Computed values

crystal	symmetry	system	functional	remark	result	experiment
MnSnO3	R3c	-	r²SCAN+rVV10	-	largest single-site spin moment (m$_{max}$) 4.052 μ_B	-
RuPd$_{2}$NiSi$_{4}$	Pm	+2.4% [100] uniaxial strain	MACE-MPA-0 (machine-learned potential)	-	cell volume per atom 14 Å^3/atom	-
InAlO$_{3}$	R3	+2.25% biaxial strain in (0001), no Poisson relaxation	DFT-LDA	-	elastic strain energy 16.46 meV/atom; mean in-plane stress σ$_{∥}$ (positive = tensile) 10.50 GPa	-
FeCoNiAl	P4mm	shear strain of +3% between the [100] and [001] directions	DFT (PBEsol)	-	density of electronic states g(E) within roughly 0.2 eV on either side of the Fermi level 0.914 states/eV per atom; mean carrier speed at the Fermi energy 2.296 10⁵ m/s; degree of spin polarisation around E$_{F}$ -59.61 %; largest single-site spin moment (m$_{max}$) 2.749 μ_B; elastic strain energy 3.998 meV/atom; τ$_{shear}$ 3.777 GPa	-
ordered Cd$_{0.8}$Hg$_{0.2}$Se	Cm	-	vdW-DF-C09	-	cell volume per atom 28 Å^3/atom	-
HYO$_{2}$	Pmn2$_{1}$	-	DFT (PBE)	without LO-TO splitting	highest phonon wavenumber at q = 0 (without LO–TO splitting) 2935 cm-1	-
LiAuO	I4/mmm	-	PBE+D3	-	elastic constant C$_{13}$ 44.89 GPa; elastic constant C$_{33}$ 117.2 GPa; elastic constant C$_{44}$ 11.03 GPa; VRH Poisson's ratio 0.363; longitudinal acoustic velocity (polycrystalline average) 3.514 km s⁻¹; isotropic aggregate V$_{S}$ 1.628 km s⁻¹	-
chalcopyrite MgSiN2	I-42d	-1.2% biaxial strain in the (001) plane	DFT (PBEsol)	-	elastic strain energy 1.608 meV/atom; mean in-plane stress σ$_{∥}$ (positive = tensile) -2.002 GPa	-
hexagonal Ni2In	P63/mmc	-	PET-OMat-S (machine-learned potential)	-	heat of formation 0.0 eV atom⁻¹	-
ordered Ba$_{0.5}$Sr$_{0.5}$TiO$_{3}$	P4/mmm	P4/mmm ordering, 33% unlike pairs	DFT (PBE)	doubtful: the cells may differ in a second way, such as a distortion that only some of them made, so their differences needn't come from the stated change	cell volume per atom 13 Å^3/atom	-
BiSbSeTe$_{2}$	-	isolated sheet	r2SCAN meta-GGA	-	hole effective mass (harmonic mean over directions) 0.326 mₑ	-
baddeleyite (zirconium(IV) oxide)	-	-	WC	-	theoretical direct band gap 3.546 eV	smallest direct gap 5.3 eV (monoclinic, electron energy loss spectroscopy)
ordered Si$_{0.5}$Ge$_{0.5}$	Pmm2	(001)-plane biaxial strain: +3%	rev-vdW-DF2	doubtful: the gap is so narrow that the bands may be crossed or inverted	theoretical direct band gap 0.295 eV	-
Cu2Ga2SSe3	C2	-	DFT-LDA	-	heat of formation -0.5 eV atom⁻¹	-
Mo$_{3}$VS$_{8}$	Imm2	-	r²SCAN+D3(BJ)	-	a-axis lattice constant 3.169 Å; unit-cell edge length b 24.26 Å; c 5.498 Å; theoretical density 4.677 g/cm³; mean nearest-neighbour distance 2.376 Å; min. V–1NN distance 2.338 Å	-
CaBe2N2	P-3m1	-	DFT (PBEsol)	-	theoretical density 3.169 g/cm³; mean nearest-neighbour distance 1.879 Å; a-axis lattice constant 3.074 Å; c 5.513 Å; avg. NN distance at the Ca site (6 neighbors) 2.418 Å	-
C	Fd-3m	+3.6% biaxial strain in the (001) plane	PBEsol0	-	theoretical VBM–CBM gap 4.7 eV	unstrained C (diamond, Fd-3m): band gap 5.4 eV (0 K)
LiAsZr2O6	P4/mmm	-	MACE-MPA-0 (machine-learned potential)	-	lowest zone-center optical phonon frequency (negative if imaginary) -310.5 cm-1	-
Li2Se	Fm-3m	at 4 GPa	HSE06 hybrid DFT	-	theoretical direct band gap 4.928 eV	-
iron(III) oxyfluoride	Pmn2$_{1}$	-	DFT (PBEsol)	-	magnetic moment 0.0 Bohr magnetons per atom	-
ordered CuIn$_{0.5}$Ga$_{0.5}$O$_{2}$	P2/m	-	LDA+U	-	effective mass of electrons 0.40 mₑ	-
Cr$_{2}$Nb$_{4}$C$_{3}$	P$\bar{3}$m1	constrained to the Ta$_{2}$Nb$_{4}$C$_{3}$ lattice	DFT (PBEsol)	-	magnetic moment 0.0 Bohr magnetons per atom	-
Hf2Zr2C3N	R3m	-	PET-MAD-S 1.6 (machine-learned potential)	-	lowest zone-center optical phonon frequency (negative if imaginary) 86.60 cm-1	-
BaSr$_{2}$Sn$_{3}$O$_{9}$	P4/mmm	+1.6% [110] uniaxial strain	r2SCAN meta-GGA	-	a-axis lattice constant 4.114 Å; c 12.23 Å; theoretical density 6.522 g/cm³; mean nearest-neighbour distance 2.209 Å; min. Sr–1NN distance 2.869 Å; longest Sr bond length in the first coordination shell 2.938 Å	-
ordered Sc$_{0.5}$Al$_{0.5}$N	P4/mmm	(110)-plane biaxial strain: -2%	DFT (PBE)	-	lowest zone-center optical phonon frequency (negative if imaginary) -50.77 cm-1	-
Cd5ZnS5Se	P2	+1.5% uniaxial strain along [001]	HSE06@PBE	-	theoretical VBM–CBM gap 1.9 eV	-
rock-salt InN	Fm-3m	-1.5% biaxial strain in the (001) plane	DFT (PBEsol)	without LO-TO splitting	highest phonon wavenumber at q = 0 (without LO–TO splitting) 332 cm-1	InN (F-43m): highest zone-centre phonon 457 cm⁻¹ (film, Raman scattering)
Ta$_{3}$VO$_{10}$	Pm	+1.6% biaxial strain in (001), no Poisson relaxation	PET-OMat-S+D3(BJ) (machine-learned potential)	-	elastic strain energy 8.022 meV/atom; mean in-plane stress σ$_{∥}$ (positive = tensile) 5.425 GPa	-
LiBiSn2O6	P4/mmm	-	DFT (PBEsol)	-	theoretical direct band gap 2.523 eV	-
ZrRuGe$_{2}$Si$_{2}$	C2	-3% [010] uniaxial strain, lateral dimensions fixed	MACE-MPA-0 (machine-learned potential)	-	elastic strain energy 8.505 meV/atom; stress along the uniaxial loading direction (positive for tension) -6.130 GPa	-
In2SeS	-	sheet, +1.2% uniaxial strain along a shortest lattice vector	PBE+D3	doubtful	electron affinity (EA) 4.6 eV	-
CoAg	P$\bar{6}$m2	-	DFT-LDA	-	density of electronic states g(E) within roughly 0.2 eV on either side of the Fermi level 1.315 states/eV per atom; mean carrier speed at the Fermi energy 2.746 10⁵ m/s; degree of spin polarisation around E$_{F}$ -76.07 %; largest single-site spin moment (m$_{max}$) 1.693 μ_B	-